DFT results

r²SCAN run on V2MgO6 (C2/m, no. 12) finished: volume = 13.0 Å3/atom; vs experimental value: volume = 11.28 Å³/atom (diffraction)
GGA-PBEsol run on RuRbKSe2Cl4 (I-4m2, no. 119) finished: volume = 24.9 Å3/atom
HSE run on ZnTiZr2 (P4/mmm, no. 123) finished: volume = 19.7 Å3/atom
HSE run on CuNiMg2 (Fm-3m, no. 225) finished: volume = 14.7 Å3/atom
r²SCAN run on Pb4HgSe2Te3 (R3m) finished: volume = 31.7 Å3/atom
r²SCAN run on Zn2HgMgS4 (R3m, no. 160), -1.2% (0001) biaxial strain finished: volume = 21.5 Å3/atom
HSE run on PbS2 (I4/mcm) finished: volume = 23.7 Å3/atom
r²SCAN run on SnBaF6 (R-3m, no. 166), uniaxially strained by +2% along [11-20] finished: volume = 15.3 Å3/atom
GGA-PBEsol run on MoNb2HfO6 (R3, no. 146) finished: volume = 11.5 Å3/atom
HSE run on Ga5N4As (Imm2) finished: volume = 13.2 Å3/atom
GGA-PBEsol run on HfTiZr2O8 (Imm2, no. 44) finished: volume = 12.0 Å3/atom
PET-OMAD-S (machine-learned potential) run on BaIrZnIn (R3m) finished: volume = 25.2 Å3/atom